Calculated properties

1. orthorhombic Sc2SnTe in Cmcm, orthorhombic: DFT-r2SCAN volume 24.6 Å³ per atom
2. tetragonal Hg2Cd in I4/mmm, tetragonal: DFT-r2SCAN volume 23.9 Å³ per atom
3. monoclinic potassium molybdate in C2/m, monoclinic: DFT-HSE06 volume 18.6 Å³ per atom [expt.: volume 18.21 Å³/atom (diffraction)]
4. triclinic ordered Hf0.25Zr0.75O2 in P1, triclinic: DFT-r2SCAN volume 11.3 Å³ per atom
5. cubic ordered ZnTe0.875S0.125 in F-43m, cubic: r2SCAN+rVV10 volume 27.0 Å³ per atom
6. cubic MgPdZn2 in Fm-3m, cubic: r2SCAN+rVV10 volume 14.7 Å³ per atom
7. rhombohedral Li2Cu3Ge in R-3m, rhombohedral: DFT-r2SCAN volume 13.8 Å³ per atom
8. Rb2PO3 in C2/m: r2SCAN+rVV10 volume 19.6 Å³ per atom